How well do first-principles methods describe Lu6WO12 (R-3)?

### Lattice constant a
| source | value | notes |
|---|---|---|
| r2SCAN meta-GGA | 9.63 Å | calculated |
| HSE06 hybrid DFT | 9.648 Å | calculated |
| measured | 9.618 Å | - |

### Lattice constant c
| source | value | notes |
|---|---|---|
| r2SCAN meta-GGA | 9.141 Å | calculated |
| HSE06 hybrid DFT | 9.172 Å | calculated |
| measured | 9.145 Å | powder |